hilgardite-type Pb2B5O9I: theory against experiment

### Volume
| source | value | notes |
|---|---|---|
| r2SCAN meta-GGA | 13.09 Å³/atom | calculated |
| experiment | 12.98 Å³/atom | 293 K, diffraction |